Simulation summary

With r2SCAN meta-GGA, we obtain for Sr2NbO4 (I4/mmm) (uniaxial strain ∥ [110]: +1%) a cell volume per atom of 14.6 Å³ per atom.
Calculations on LuAlCO (P63mc) with GGA-PBEsol (remark: doubtful) yield a c-axis lattice thermal conductivity at room temperature of 17.03 W/(m K).
With r2SCAN meta-GGA, we obtain for CsGaSe2 (C2/c) (at 1.5 GPa) a longest Ga bond length in the first coordination shell of 2.411 angstrom and a volume change of -8.778 %.
Calculations on HfAu3 (I4/mmm) with MACE-MPA-0 (machine-learned potential) yield a cell volume per atom of 18.3 Å³ per atom.
Calculations on MgH4O2Cl2 (C2/m) with HSE06 hybrid DFT yield a calculated E_gap of 6.82 eV.
With optB88-vdW, we obtain for LuCuO2 (P63/mmc) (-1% biaxial strain in the (10-10) plane) a cell volume per atom of 14.7 Å³ per atom.
With SCAN, we obtain for CsRb3Pd2Te4 (C2) (remark: doubtful: it includes the strain energy of another functional's geometry) a ΔH_mix relative to Cs2PdTe2 (Immm) and Rb2PdTe2 (Immm) of 3.642 meV atom⁻¹.
With r2SCAN meta-GGA, we obtain for In3Ga3Sb2As4 (Cm) a calculated E_gap of 0.00 eV.
Calculations on ZnIn2Te4 (P-42m) with LAK yield a cell volume per atom of 36.3 Å³ per atom.
Calculations on ZrVP (I4/mmm) with SevenNet-l3i5 (machine-learned potential) yield a lowest optical phonon frequency at Γ (imaginary shown as negative) of 143.6 cm-1.
With GGA-PBEsol, we obtain for BaMg2Sb2O8 (R-3) a formation energy from the elements of -2.02 eV per atom.
Calculations on CaAcGaO4 (I4mm) with HSE06 hybrid DFT yield a calculated E_gap of 4.87 eV.
With PBEsol+DMFT, we obtain for MnCo4Ga3 (R-3m) (ε_biax = -1.2% in the (0001) plane) a calculated E_gap of 0.00 eV.
Calculations on TiO3 (Cmcm) with rVV10 yield a theoretical density of 3.763 g cm⁻³, an average nearest-neighbor distance ⟨d_NN⟩ of 1.754 angstrom, a cell parameter a of 3.970 angstrom, a b lattice parameter of 14.34 angstrom, a lattice parameter c of 2.973 angstrom and an average O-site bond length (first coordination sphere) of 1.878 angstrom.
With GGA-PBEsol, we obtain for chalcopyrite AgAlSe2 (I-42d) (at 1 GPa) (remark: doubtful) a mean high-frequency relative permittivity of 7.378 and an orientationally averaged refractive index in the long-wavelength limit of 2.716. Experiment gives AgAlSe2 (chalcopyrite, I-42d) at ambient pressure a refractive index of 2.47.
Calculations on chalcopyrite CuAlS2 (uniaxial strain ∥ [001]: +2%) with GGA-PBEsol (remark: without LO-TO splitting) yield a highest-frequency Γ mode without LO–TO splitting of 437 cm-1. Experimentally, unstrained CuAlS2 (I-42d) has a highest zone-centre phonon of 446 cm⁻¹ (single crystal, 300 K, Raman scattering).
With GGA-PBEsol, we obtain for In2Au2Sn (P-3m1) a calculated E_gap of 0.00 eV.
With MACE-MPA-0 (machine-learned potential), we obtain for Ba3Sc2O7 (I4/mmm) an incompressibility of 94 GPa.
With r2SCAN meta-GGA, we obtain for wurtzite Si0.5Ge0.5 (sheared by +2.4% between the [11-20] and [0001] axes) an energy difference ΔE with respect to the unstrained lattice of 1.942 meV atom⁻¹ and a shear stress τ of 1.217 GPa.
With DD-RSH-CAM, we obtain for RbGaGeBr6 (P312) a calculated smallest direct gap of 4.354 eV.
With DFT-LDA, we obtain for CaCo2Si2 (I4/mmm) (uniaxial strain ∥ [110]: +3%) a cell volume per atom of 14.4 Å³ per atom.
With HSE06 hybrid DFT, we obtain for TaCo4Al5 (P4/mmm) a density of states within about 0.2 eV of the Fermi energy of 0.268 states/eV per atom.
Calculations on Pb4CGe3 (P3m1) with PET-OMAD-S (machine-learned potential) yield a cell volume per atom of 26.3 Å³ per atom.
With r2SCAN meta-GGA, we obtain for Ba2Mn4PbGe3 (Amm2) (remark: doubtful: it relaxed to a cell whose proportions differ from the given one's by over 8%; without LO-TO splitting) a highest-frequency Γ mode without LO–TO splitting of 223 cm-1.
Calculations on ZnCdO4 (P21/c) with GGA-PBEsol yield an incompressibility of 137 GPa.
Calculations on BiSbIn2O6 (Pmn21) with GGA-PBEsol yield an electron band mass of 0.62 m_0.
Calculations on In6PSb5 (C222) (pressurized to 1.5 GPa) with GGA-PBEsol (remark: without LO-TO splitting) yield a highest-frequency Γ mode without LO–TO splitting of 298 cm-1.
With DFT-LDA, we obtain for ordered AgBr0.75I0.25 (I-42m) (remark: doubtful: it includes the strain energy of another functional's geometry) a formation energy from the elements of -0.39 eV per atom.
With GGA-PBEsol, we obtain for Lu2Pd2Si (Immm) (remark: without LO-TO splitting) a highest-frequency Γ mode without LO–TO splitting of 339 cm-1.
Calculations on Ba2SrSi6 (R-3) with PET-OMAD-S (machine-learned potential) yield a cell volume per atom of 24.0 Å³ per atom.
With r2SCAN meta-GGA, we obtain for Na3TaSe4 (I-42m) (pressurized to 3 GPa) (remark: without LO-TO splitting) a highest-frequency Γ mode without LO–TO splitting of 290 cm-1.
With TM, we obtain for ZrNbAs2 (P63mc) a density of states within about 0.2 eV of the Fermi energy of 0.536 states/eV per atom.